Simulation summary

compound; symmetry; system; theory; result; measured
In2PSb(11-20) surface; No. 160; slab thickness = 4.4 Å; GGA-PBE; ionisation energy 4.9 eV; -
Co; -; (111) film, about 14 Å thick, with Rh for the outermost Co; GGA-PBE; "average nearest-neighbour interatomic distance 2.485 angstrom; height difference Δz between the highest and lowest atoms 12.43 angstrom; distance from a substituent to the closest unsubstituted atom of the slab 2.595 angstrom"; -
Ti3HfSi8; No. 21; -; r²SCAN; D(E) averaged from about 0.4 eV below to about 0.4 eV above E_F 0.339 states/eV per atom; -
zinc-blende ZnSe(110) surface; -; slab thickness = 4.1 Å; GGA-PBE; electron affinity (EA) 3.4 eV; electron affinity 4.12 eV ((110) face, photoemission ionisation energy minus band gap)